Compound & Symmetry & Case & Theory & Remark & Result & observed \\
\hline
Ti2InC & P63/mmc & P = 6 GPa & DFT (PBEsol) & - & lowest optical phonon frequency at Γ (imaginary shown as negative) 72.79 cm^-1 & - \\
HfMoSi & Pnma & - & MACE-MPA-0 (machine-learned potential) & - & ΔH_f -0.72 eV per atom & - \\
SnGeSi & Imm2 & +3% strain applied along the [100] axis & r2SCAN meta-GGA & doubtful & DOS near E_F (about ±0.2 eV) 0.029 states/eV per atom & - \\
PbSnS2 & R-3m & - & r2SCAN meta-GGA & doubtful: the gap is so narrow that the bands may be crossed or inverted & theoretical E_g (direct) 0.085 eV & - \\
ScNiBi & F-43m & at the lattice parameters of YNiBi & r2SCAN meta-GGA & - & K_0 57 GPa & - \\
InS & - & sheet, +1.5% uniaxial strain in its plane, at right angles to a shortest lattice vector & HSE06@PBE & - & ionisation energy 6.81 eV & - \\
SnSi5 & Imm2 & - & DFT-LDA & - & harmonic mean of the directional hole effective masses 0.198 m_0; VRH shear modulus G 56.76 GPa; aggregate Young's modulus Y (VRH) 139.4 GPa & - \\
Na3As-type sodium antimonide & - & P = 1.5 GPa & CHGNet 0.3.0 (machine-learned potential) & - & mean atomic volume 27.9 Å^3/atom & Na3Sb (P63/mmc) at ambient pressure: volume 29.48 Å³/atom (diffraction) \\
HfZr2N3 & P2/m & - & MACE-MPA-0 (machine-learned potential) & - & polycrystalline transverse sound velocity 3.713 km s⁻¹; θ_D from elastic constants 537.8 K & - \\
Cd4Mn2S3Se3 & P3m1 & - & DFT (PBE) & doubtful: it includes the strain energy of another functional's geometry & ΔH_f -0.66 eV per atom & - \\
Sr3Tc2O8 & R-3m & on the lattice of Sr3Mn2O8 & DFT (PBEsol) & - & DOS near E_F (about ±0.4 eV) 0.710 states/eV per atom & - \\
NbReS4 & P-6m2 & - & r2SCAN meta-GGA & - & DOS near E_F (about ±0.2 eV) 0.558 states/eV per atom; spin polarization P close to the Fermi level 19.95 %; maximum local spin moment 0.520 μ_B & - \\
Sr2HfRuO6 & P4/mcc & +2.4% (001) biaxial strain, out-of-plane dimension fixed & DFT (PBE) & doubtful & magnetic moment 0.20 μB per atom & - \\
W6Cr7 & R-3m & +1.5% biaxial strain in the (0001) plane, other dimensions held & DFT (PBE) & doubtful: the average over energy may be far from the value at the Fermi level itself, and can even change the other way & DOS near E_F (about ±0.4 eV) 1.100 states/eV per atom & - \\
Cr2Tl & I4/mmm & +1% strain applied along the [001] axis & DFT (PBE) & - & lowest optical phonon frequency at Γ (imaginary shown as negative) 110.0 cm^-1 & - \\
In2Al4N3Sb3 & P3m1 & at 4 GPa & r2SCAN+rVV10 & - & a-axis length 3.170 Å; lattice constant c 24.41 Å; ρ 5.820 g/cm³; mean nearest-neighbor separation 2.242 Å; smallest first-neighbour distance of antimony 2.789 Å; distance from antimony to the furthest atom in its first coordination sphere 3.170 Å & - \\
NbTaAl6 & P4/mmm & P = 16 GPa & DFT (PBEsol) & - & mean atomic volume 14.2 Å^3/atom & - \\
Co3NiSi8 & Pm-3m & -1% strain applied along the [110] axis & GFN1-xTB (tight binding) & - & mean atomic volume 13.9 Å^3/atom & - \\
CuNa2SbI6 & P4/m & - & PET-MAD-S 1.6 (machine-learned potential) & - & VRH shear modulus G 6.75 GPa; aggregate Young's modulus Y (VRH) 18.52 GPa; C11 30.33 GPa; C12 22.38 GPa; C13 16.02 GPa; C33 50.49 GPa & - \\
SrAl2ZrO6 & I-42m & at 2.5 GPa & PBE0@PBE & - & theoretical band-gap energy 5.43 eV & - \\
Si3Ge2Sn & P3m1 & +1% biaxial strain in the (0001) plane & DFT-LDA & - & lowest optical phonon frequency at Γ (imaginary shown as negative) 59.48 cm^-1 & - \\
A-type lutetium oxide & P-3m1 & +0.75% equibiaxial strain in (0001) & HSE06@PBE & - & theoretical band-gap energy 5.78 eV & unstrained Lu2O3 (cubic, Ia-3): band gap 5.8 eV \\
SrFeO2 & P4/mmm & +2.4% (001) biaxial strain, out-of-plane dimension fixed & WC & - & DOS near E_F (about ±0.2 eV) 0.496 states/eV per atom; Fermi velocity averaged over the Fermi surface 3.227 10⁵ m/s; spin polarization P close to the Fermi level -68.87 %; maximum local spin moment 2.806 μ_B; energy difference ΔE with respect to the unstrained lattice 14.56 meV/atom; mean in-plane stress σ_∥ (positive = tensile) 6.759 GPa & SrFeO2 (P4/mmm): ordered moment 3.6 μB (for Fe, at 10 K, by neutron diffraction, on a powder) \\
NiAl5 & C2/m & - & PET-OMat-S (machine-learned potential) & - & mean atomic volume 14.9 Å^3/atom & - \\
InAlAsP & Pmn21 & - & DFT (PBEsol) & - & theoretical E_g (direct) 1.201 eV & - \\
Zn2GeP2I2 & C2 & - & PET-OMat-S+D3(BJ) (machine-learned potential) & without LO-TO splitting & top zone-centre optical mode 382 cm^-1 & - \\
SiSn & I-4m2 & - & DFT (PBE) & - & a-axis length 5.385 Å; lattice constant c 3.024 Å; ρ 5.559 g/cm³; mean nearest-neighbor separation 2.797 Å & - \\
Be3CdS2Te2 & R3m & - & vdW-DF-cx & - & harmonic mean of the directional hole effective masses 0.360 m_0 & - \\
lithium thiogallate (LiGaS2) & Pmmm & - & PET-OMAD-S (machine-learned potential) & without LO-TO splitting & top zone-centre optical mode 344 cm^-1 & - \\
GeBiSbTe4 & - & sheet & DFT (PBEsol) & doubtful & electron affinity (EA) 4.79 eV & - \\
1T-titanium disulfide & - & - & DFT-LDA & without LO-TO splitting & top zone-centre optical mode 393 cm^-1 & - \\
InB2P3 & Fmm2 & - & r2SCAN+rVV10 & - & DOS near E_F (about ±0.2 eV) 0.068 states/eV per atom & - \\